Calculated properties

Compound & Space group & Case & Method & Remark & Result & expt. \\
\hline
zinc-blende magnesium selenide & - & +3.38% shear deformation between [001] and [110] & HISS+SOC & - & calculated band gap 3.85 eV & unstrained MgSe (zinc blende, F-43m): band gap = 4.05 eV (300 K) \\
Ca$_2$ZrTiO$_6$ & P4/mmm & - & MACE-MPA-0+D3(BJ) (machine-learned potential) & - & volume 12.9 Å³ per atom & - \\
BaLaFeTaO6 & I-4 & -1.6% uniaxial strain along [100] & DFT-HSE06 & - & largest spin moment on one atom 3.660 μB & - \\
C$_7$H$_5$Br$_2$NO$_2$ & P-1 & under 2 GPa & rVV10 & doubtful & mean electron effective mass 5.06 electron masses & - \\
La$_2$Se$_2$HF & P-6m2 & - & DFT-PBEsol & - & elastic constant C13 46.41 GPa; elastic constant C33 119.7 GPa; elastic constant C44 51.20 GPa; Poisson's ratio (Hill average) 0.252; longitudinal speed of sound in a polycrystal 4.823 km/s; transverse speed of sound in a polycrystal 2.776 km/s & - \\
Mg$_4$PtPd$_2$Ag & R-3m & - & PET-OMat-S (machine-learned potential) & - & bulk modulus 88 GPa & - \\
PbGe$_3$Te$_4$ & R3m & under 3 GPa & DFT-r2SCAN & - & median energy of the optical transitions 1.970 eV & - \\
LiNbO3-type magnesium titanate & R3c & under uniaxial strain of +0.75% in the [1-100] direction & r2SCAN+rVV10 & - & hole mass (harmonic mean over directions) 1.980 m_e & - \\
BaCaPb & P4/nmm & - & HISS & without LO-TO splitting & highest zone-center phonon frequency 193 cm⁻¹ & - \\
CoCuAs & F-43m & - & WC & - & volume 13.9 Å³ per atom & - \\
TiPd$_7$ & P-6m2 & - & DFT-PBEsol & - & lowest optical phonon at the zone centre (negative if imaginary) 21.01 cm⁻¹ & - \\
Bi$_2$In$_2$Sb$_2$Te$_9$ & C2/m & - & HSE06+D3(BJ) & - & calculated smallest direct gap 0.617 eV & - \\
AuPd$_2$CoSn$_2$ & P3m1 & - & PET-OMat-S (machine-learned potential) & - & formation energy -0.22 eV per atom & - \\
Si & Ia-3 & +3% uniaxial strain along [110], other dimensions held & DFT (LDA) & - & calculated band gap 0.00 eV & unstrained Si (Ia-3): band gap = 0.03 eV (far-infrared transmission) \\
MoPd$_{12}$ & Im-3 & - & DFT-r2SCAN & - & calculated band gap 0.00 eV & - \\
dicobalt carbide (Co$_2$C) & Pnnm & under uniaxial strain of +0.8% in the [001] direction & DFT-r2SCAN & - & longest distance from C to its first shell of neighbours 1.893 Å; mean transverse strain -0.258 % & - \\